DFT results

r²SCAN run on C15 SrPd₂ finished: softest optical mode frequency at q = 0 (negative if unstable) = 80.90 1/cm
B3LYP run on Al2BN3 (P3m1) finished: calculated min. direct gap = 6.443 eV
rigid-ion Morse (force field) run on Ba₂ZrSnO₆ (P4/mmm) finished: isotropic shear modulus μ (Hill approximation) = 97.80 GPa, E_Hill = 245.3 GPa, elastic constant C11 = 292.9 GPa, elastic constant C12 = 112.6 GPa, elastic constant C13 = 89.92 GPa, elastic constant C33 = 324.2 GPa
PBEsol run on WO₃ (Pm-3m), (001)-plane biaxial strain: +1.5%, cell clamped out of plane finished: softest optical mode frequency at q = 0 (negative if unstable) = -343.9 1/cm
PET-OMAD-S (machine-learned potential) run on Cd₂AsCl (R3m) finished: softest optical mode frequency at q = 0 (negative if unstable) = 23.96 1/cm
PBEsol run on WNbC2 (P4/mmm) finished: calculated band-gap energy = 0.00 eV
PBE run on ordered PtGe₀.₅Si₀.₅ (P2₁/m) finished: atomic volume = 16.2 Å^3/atom
MACE-MPA-0 (machine-learned potential) run on LiNi3Cu3Ge (Amm2) finished: isotropic shear modulus μ (Hill approximation) = 42.40 GPa, E_Hill = 114.4 GPa, isotropic Poisson ratio (VRH) = 0.349, speed of sound (longitudinal, polycrystalline) = 4.804 km s⁻¹, transverse sound velocity vt of the polycrystalline aggregate = 2.314 km s⁻¹, Debye temperature from elastic constants = 341.2 K
r²SCAN run on Ti₂NbVN₄ (Pmmm) finished: N(E) within ~0.2 eV of EF = 0.552 states/eV per atom
HSE06@PBE run on In₂Sb₂STe₅, two-dimensional (2D) nanosheet, at the lattice parameters of Bi₂Sb₂STe₅ (remark: doubtful) finished: valence band maximum below the vacuum level = 5.73 eV
GFN1-xTB (tight binding) run on ordered Al₀.₂₅Ga₀.₇₅N (P3m1), [11-20] axis strained uniaxially by -2.25% finished: atomic volume = 12.7 Å^3/atom
PBEsol run on Gd2CuO4 (I4/mmm), -1% uniaxial strain along [110] (remark: doubtful) finished: N(E) within ~0.2 eV of EF = 0.107 states/eV per atom, spin polarization near EF = 9.63 %
PBEsol run on MnFeAs (P4/nmm), +1.5% biaxial strain in the (001) plane finished: cell length a = 3.712 Å, cell parameter along the c axis = 5.711 Å, calculated density = 7.838 g/cm³, mean nearest-neighbor separation = 2.374 Å, minimum distance from Fe to its nearest neighbors = 2.344 Å, distance from Fe to its farthest first-shell neighbor = 2.625 Å [measured: unstrained MnFeAs (P4/nmm): a = 3.743, c = 5.995 Å (diffraction)]
HSE06@PBE run on Ga4Te2SeS, sheet, +2.4% biaxial strain in its plane (remark: doubtful) finished: valence band maximum below the vacuum level = 5.78 eV
PBEsol run on InBSb2 (R3m) finished: N(E) within ~0.2 eV of EF = 0.175 states/eV per atom, mean Fermi velocity ⟨vF⟩ = 4.138 10⁵ m/s
r²SCAN run on ZrSeTe, sheet (remark: doubtful) finished: electron affinity (EA) = 5.28 eV
PBEsol run on ordered Zn₀.₅Hg₀.₅Br₂, two-dimensional (2D) nanosheet, biaxial strain ε∥ = +2.4% (remark: doubtful) finished: average electron effective mass = 0.46 m0
PBEsol run on CeLaTe₆, two-dimensional (2D) nanosheet, biaxial strain ε∥ = +1% finished: mean nearest-neighbor separation = 3.167 Å, thickness between the outermost atoms = 9.112 Å, minimum distance from La to its nearest neighbors = 3.248 Å, distance from La to its farthest first-shell neighbor = 3.355 Å
PET-OMat-S (machine-learned potential) run on Pt₂Co₂SiTi₃ (Pm) (remark: without LO-TO splitting) finished: highest Γ-point phonon frequency = 372 1/cm
mBJ run on GaBN₂ (R3m) finished: harmonic mean of the directional hole effective masses = 0.665 m0
PBE run on Fe₃Ag₂Co₃Ga₂ (P4mm) finished: N(E) within ~0.2 eV of EF = 0.622 states/eV per atom, spin polarization near EF = -44.49 %, maximum site-projected spin moment = 2.792 μ_B
PBE run on SnWO₅ (Pm), under +1.8% shear between [100] and [010] (remark: doubtful: the cells may differ in a second way, such as a distortion that only some of them made, so their differences needn't come from the stated change) finished: mean nearest-neighbor separation = 1.898 Å
SevenNet-l3i5 (machine-learned potential) run on ordered Hf₀.₅Ti₀.₅O₂ (P2₁/c) finished: relative energy E_rel (reference: P4/mmm structure) = -175.8 meV/atom
PET-OMat-S (machine-learned potential) run on Y2CoTiO6 (Fm-3m) (remark: without LO-TO splitting) finished: highest Γ-point phonon frequency = 864 1/cm
PBEsol run on LiPtGa₂ (Fm-3m) (remark: without LO-TO splitting) finished: highest Γ-point phonon frequency = 350 1/cm
r2SCAN+D3(BJ) run on W₂Sn₂S₅Te₃ (P3m1), (0001) biaxial strain, ε = -0.5% finished: N(E) within ~0.4 eV of EF = 0.220 states/eV per atom, E_strain = 0.720 meV/atom, average in-plane stress (tensile positive) = -0.925 GPa
MACE-MPA-0 (machine-learned potential) run on Sr3Ti2HfO9 (P4/mmm) finished: atomic volume = 12.9 Å^3/atom
PBE run on rock-salt PbS, initial structure: rock salt finished: atomic volume = 26.9 Å^3/atom [measured: volume = 26.15 Å³/atom (diffraction)]
GW (G₀W₀@PBE) run on Janus SnSSe (P3m1), -1.2% biaxial strain in the (0001) plane finished: calculated band-gap energy = 1.30 eV [measured: SnSSe (alloy, P-3m1): band gap = 1.59 eV (nanostructure, diffuse reflectance)]
optB88-vdW run on Ir finished: atomic volume = 14.7 Å^3/atom [measured: volume = 14.15 Å³/atom (diffraction)]
LDA run on LaAlNb₂O₈ (C2) finished: average Al-site bond length (8 nearest neighbors) = 2.439 Å
r²SCAN run on TeMoO₆ (P4/mmm), 4.5 GPa finished: calculated density = 5.043 g/cm³, mean nearest-neighbor separation = 1.872 Å, average Te-site bond length (5 nearest neighbors) = 1.872 Å